Simulation summary

cubic Ac$_3$AlN [Pm$\bar{3}$m, no. 221] | DFT-r2SCAN | atomic volume 30.1 Å³ per atom
Cu3NbSe2S2 [F-43m] | DFT-HSE06 | theoretical smallest direct gap 2.57 eV
K2Sn2O3 [Pmmn] | r2SCAN, averaged at 300 K | direction-averaged hole mass 0.27 m₀
PbZnTe2 [P3m1] | DFT-HSE06 | theoretical smallest direct gap 1.26 eV
Ag2ZnTiS4 [I-4] | DFT-HSE06 | theoretical bandgap energy 2.08 eV
orthorhombic NaLiPdSe$_2$ [Cmc2$_1$, no. 36] | DFT-HSE06 | theoretical bandgap energy 1.21 eV
hexagonal HfBeB [P6$_3$/mmc, no. 194] | PBEsol with the coupling to phonons | electronic heat capacity coefficient γ$_{el}$ 3.37 mJ/(mol K²)
MgCdO2 [R-3m] | DFT-r2SCAN | r2SCAN high-frequency relative permittivity 4.18
NaZnSb [P63mc] | r2SCAN+rVV10 | atomic volume 22.1 Å³ per atom; vs experimental value: NaZnSb (P4/nmm): volume 24.61 Å³/atom (diffraction)
antiperovskite Mg$_3$AsN | DFT-r2SCAN | density ρ 3.60 g cm⁻³
zinc-blende BePo [F-43m] | DD-RSH-CAM with spin-orbit coupling | theoretical DD-RSH-CAM minimum direct gap minus fundamental gap 0.34 eV
orthorhombic Rb$_2$SbF$_5$ [Cmcm, no. 63] | DFT-r2SCAN | atomic volume 18.6 Å³ per atom